| Compound | Space group | System | Method | Remark | Result | observed |
|---|---|---|---|---|---|---|
| HfZn3 | No. 139 | at the lattice parameters of HfAl3 | RPBE | - | density of states within about 0.2 eV of the Fermi energy 0.922 states/eV per atom; Fermi-surface average of vF 4.305 10⁵ m/s | - |
| Zr2N2S | No. 164 | - | PET-OMAD-S (machine-learned potential) | - | lattice thermal conductivity at room temperature, averaged over x, y and z 18.68 W/m-K; in-plane (⊥ c) lattice thermal conductivity at room temperature 22.99 W/m-K; lattice thermal conductivity κL along c at room temperature 10.07 W/m-K; average κL at room temperature (isotopically pure) 19.88 W/m-K | - |
| AlSb | F-43m | at 2 GPa | PBE+D3(BJ) | - | computed minimum direct band gap 1.859 eV | AlSb (zincblende, F-43m) at ambient pressure: smallest direct gap 2.3 eV (295 K, critical point E0, electroreflectance) |
| ScGaN2 | R3m | - | PBEsol on HSE06 bands+SOC | - | isotropically averaged electron mobility μe at room temperature 813.9 cm² V⁻¹ s⁻¹; μn (⊥ c, T = 300 K) 896.1 cm² V⁻¹ s⁻¹; μe along c at room temperature 649.6 cm² V⁻¹ s⁻¹; μh (300 K, directional average) 32.23 cm² V⁻¹ s⁻¹; 300 K ab-plane hole mobility μh 42.57 cm² V⁻¹ s⁻¹; hole mobility along the c axis at room temperature 11.54 cm² V⁻¹ s⁻¹ | - |
| HfTi3N2 | No. 38 | - | DFT-PBEsol | - | longitudinal acoustic velocity (polycrystalline average) 7.004 km/s; transverse wave speed cT in a polycrystalline solid 3.957 km/s; Debye temperature from elastic constants 560.1 K | - |
| NaN3 | R-3m | +2% uniaxial strain along [0001] | DFT-PBEsol | doubtful; without LO-TO splitting | highest Γ-point phonon frequency 2181 cm-1 | - |
| half-Heusler TaFeSb | - | - | WC | - | hole conductivity effective mass (directional harmonic mean) 0.930 mₑ; G_Hill 94.97 GPa; modulus of elasticity (Hill average) 244.2 GPa; elastic modulus C11 351.8 GPa; elastic modulus C12 109.0 GPa | - |
| ScAlN2 | No. 156 | +1.2% isotropic strain within the (0001) plane | DFT-PBEsol | - | strain energy 1.884 meV atom⁻¹; direction-averaged in-plane stress σip (positive for tension) 2.007 GPa | - |
| BP | Fmm2 | - | rev-vdW-DF2 | - | calculated density 2.102 g/cm3; average distance from each atom to its closest neighbor 1.854 angstrom; lattice parameter a 3.216 angstrom; b-axis lattice constant 7.389 angstrom; lattice constant c 5.556 angstrom; average of the 3 shortest interatomic distances from the P site 1.854 angstrom | BP (cubic, F-43m): density 2.97 g/cm³ (theoretical density) |
| cubic rubidium sulfide | - | under biaxial strain of +2.4% in the (110) plane, other dimensions fixed | DFT-HSE06 | - | computed minimum direct band gap 3.252 eV | - |
| CsCl-type IrGa | No. 221 | - | DFT-PBEsol | - | longitudinal acoustic velocity (polycrystalline average) 4.459 km/s; transverse wave speed cT in a polycrystalline solid 1.804 km/s; Debye temperature from elastic constants 253.9 K | - |
| α-quartz silica | - | - | DFT-PBE | - | volume 13 Å^3/atom | volume 12.56 Å³/atom (diffraction) |